Calculated properties

At the PBE level, LaScNb2O8 in I-4 (remark: doubtful: it includes the strain energy of another functional's geometry) shows a formation energy per atom of -3.06 eV/atom. At the r2SCAN+D3(BJ) level, P-AuBr shows an average volume per atom of 27.5 Å^3/atom. In the lab, it shows a volume of 28.02 Å³/atom (diffraction). According to PBE, WC-type TaC(11-20) (d_slab = 6.0 Å) has an E_vac − EF of 3.92 eV. As measured, TaC (Fm-3m) has a work function of 3.7 eV (vacuum work function). At the PBE level, Zr_Hf[0] in ZrHfN2 in P-6m2 (supercell of 36 atoms) shows an electronic DOS in a window of about ±0.4 eV centered on the Fermi energy of 0.246 states/eV per atom. According to r2SCAN, Si3GeSn2(010) in Cm (H-terminated 6.2 Å slab) (remark: doubtful: it includes the strain energy of another functional's geometry) has a γ (relative to bulk and molecular H2) of 0.189 J m-2. At the r2SCAN level, CaC2(001) in I4/mmm (d_slab = 15.8 Å) shows an E_vac − E_VBM of 6.36 eV. At the LDA level, 3R-MoSSe (remark: doubtful: it includes the strain energy of another functional's geometry) shows a formation energy per atom of -0.90 eV/atom. According to HSE06+D3(BJ)-ATM, V_Si[0] in 2H-SiC (supercell of 48 atoms) has a total magnetization of the cell of 2 μ_B and a largest on-site spin moment of 0.344 μ_B.